Computed values

ordered Cd0.25Hg0.5Zn0.25S (Cm, No. 8), uniaxial [100] strain of -1.5%
functional: PET-OMat-S (machine-learned potential)
V/N: 24.8 Å^3/atom

Cd3 S1 Se3 Sn1 (R3m, No. 160), 1 GPa
functional: r2SCAN meta-GGA
V/N: 23.0 Å^3/atom

Ni2 P1 Si1 Y1 (Fmm2, No. 42)
functional: HSE06 hybrid DFT
V/N: 14.2 Å^3/atom

L21 NbRu2Al, (001) biaxial strain, ε = +0.5%
functional: rev-vdW-DF2
V/N: 14.7 Å^3/atom
measured: unstrained NbRu2Al (Fm-3m): volume = 14.43 Å³/atom (diffraction)

LiNb3O8 (Cm)
functional: DFT (PBEsol)
V/N: 13.2 Å^3/atom
measured: LiNb3O8 (P21/c): volume = 11.39 Å³/atom (diffraction)

As1 Mo1 P1 (Cmc21, No. 36), (001) biaxial strain, ε = -2.25%
functional: DFT (PBEsol)
V/N: 15.0 Å^3/atom

Sn8Si7C (R3m)
functional: DFT (PBEsol)
V/N: 25.5 Å^3/atom

Cd1 Mg2 P2 (P3m1, No. 156)
functional: PET-OMat-S (machine-learned potential)
V/N: 20.2 Å^3/atom

Lu1 Si1 (Cmcm, No. 63)
functional: MACE-MPA-0 (machine-learned potential)
V/N: 20.5 Å^3/atom

Al1 C2 Hf1 (P4/mmm, No. 123)
functional: r2SCAN-L
V/N: 11.4 Å^3/atom

B1 Ga2 In1 P4 (R3m, No. 160)
functional: PET-OMat-S (machine-learned potential)
V/N: 19.8 Å^3/atom

HgRh2NiC (P4/mmm)
functional: MACE-MPA-0 (machine-learned potential)
V/N: 13.1 Å^3/atom